Simulation summary

1. Li2 Nb1 O6 Ta1 (R3, no. 146): DFT-PBEsol computed band gap E_g 3.5 eV
2. Cl1 Cu1 F1 H1 (R3m, no. 160), atomically thin sheet, 3 ML: DFT-HSE06 (remark: doubtful: the step to a band edge, which was taken from another method's bands, may not hold here) computed band gap E_g 0.0 eV
3. Nb2 O5 (Pmmn, no. 59): r2SCAN+D3(BJ) computed band gap E_g 2.7 eV [experiment: Nb2 O5 (phase not stated): band gap 3.4 eV (n-type)]
4. B1 Ta2(001) (Pbcn, no. 60), 8.4 Å thick layer: DFT-PBEsol computed band gap E_g 0.0 eV [experiment: bulk B1 Ta2 (C16 (Al2Cu type), I4/mcm): band gap 0 eV (a metal, no gap)]
5. L10 AuAg(101) (P4/mmm, no. 123), 7.2 Å thick layer: DFT-PBE computed band gap E_g 0.0 eV
6. Al1 Ga1 Sb2(11-20) (P3m1, no. 156), 4.4 Å thick layer: r2SCAN+rVV10 computed band gap E_g 1.6 eV
7. B1 Co1 Ni3 Y1 (C222, no. 21): TPSS computed band gap E_g 0.0 eV
8. trigonal Te: DFT-HSE06 computed band gap E_g 0.6 eV [experiment: band gap 0.33 eV]
9. In2 S1 Si1(11-20) (R3m, no. 160), 8.5 Å thick layer: DFT (LDA) computed band gap E_g 0.3 eV
10. Ga1 In1 Se2 (P3m1, no. 156), atomically thin sheet, 3 ML: HSE06@PBE computed band gap E_g 1.4 eV
11. bromellite (BeO), (10-10) surface plane, 4.7 Å thick layer: HSE06@PBE computed band gap E_g 7.1 eV [experiment: bulk BeO (P63mc): band gap 10.6 eV]
12. Hf1 O2(100) (P42/nmc, no. 137), 5.4 Å thick layer: DFT-PBE computed band gap E_g 2.6 eV [experiment: bulk Hf1 O2 (phase not stated): band gap 5.8 eV (approximate value)]
13. Ni2Ag3, (100) film, about 8 Å thick, with Mg for the outermost Ag: DFT-PBE computed band gap E_g 0.0 eV
14. Au1 Pb4 Rh1(100) (I422, no. 97), 13.9 Å thick layer: DFT-PBEsol computed band gap E_g 0.0 eV
15. TaNbAsP (Imm2), (100) surface, 11.8 Å film: DFT-PBE computed band gap E_g 0.0 eV
16. S3 Se1 Sn2 (Pm, no. 6): HSE06@PBE computed band gap E_g 1.6 eV
17. wurtzite ZnO(10-10), 8.4 Å thick layer: DFT (LDA) computed band gap E_g 1.0 eV [experiment: bulk ZnO (wurtzite, P63mc): band gap 3.37 eV (bulk)]
18. Al1 Ga1 N2(10-10) (R-3m, no. 166), 5.1 Å thick layer: DFT-PBE computed band gap E_g 0.0 eV
19. O4 Ru1 V1(010) (Cmmm, no. 65), 13.3 Å thick layer: DFT-PBE computed band gap E_g 0.0 eV
20. In2Ga2AlP5 (Cm): HSE06@PBE computed band gap E_g 2.1 eV
21. Cd2 Ge1 O12 Sn3 Zn2 (R3, no. 146): DFT-HSE06 computed band gap E_g 3.0 eV
22. diamond-cubic Ge (Fd-3m), (001) surface, 14.4 Å film, hydrogen-capped: DFT-HSE06 computed band gap E_g 1.4 eV
23. α-SnSe, atomically thin sheet, 1-layer: rev-vdW-DF2 computed band gap E_g 0.9 eV [experiment: SnSe (alpha phase, Pnma): band gap 1.4 eV (few layers, film, 6 layers, 4.2 K, scanning tunneling spectroscopy)]
24. Ag1 F2 Li1 (I-42d, no. 122): GW (G0W0@PBE) computed band gap E_g 3.8 eV